scheelite-type RbTcO4 (I41/a): calculated and measured properties

Lattice constant a
- calculated, DFT (PBEsol): 5.821 Å
- experiment: 5.762 Å
- experiment: 5.758 Å (diffraction)

Lattice constant c
- calculated, DFT (PBEsol): 13.09 Å
- experiment: 13.543 Å
- experiment: 13.54 Å (diffraction)

Volume
- calculated, HSEsol: 18.43 Å³/atom
- calculated, SevenNet-l3i5 (machine-learned potential): 20.23 Å³/atom
- calculated, DFT-LDA: 16.49 Å³/atom
- calculated, r2SCAN meta-GGA: 18.68 Å³/atom
- calculated, revPBE: 22.23 Å³/atom
- calculated, DFT (PBEsol): 18.49 Å³/atom
- calculated, PET-OMat-S (machine-learned potential): 19.95 Å³/atom
- calculated, HSE06 hybrid DFT: 19.57 Å³/atom
- calculated, PET-OMAD-S (machine-learned potential): 18.58 Å³/atom
- calculated, DFT (PBE): 19.88 Å³/atom
- calculated, SevenNet-0 (machine-learned potential): 20.02 Å³/atom
- experiment: 18.70 Å³/atom (diffraction)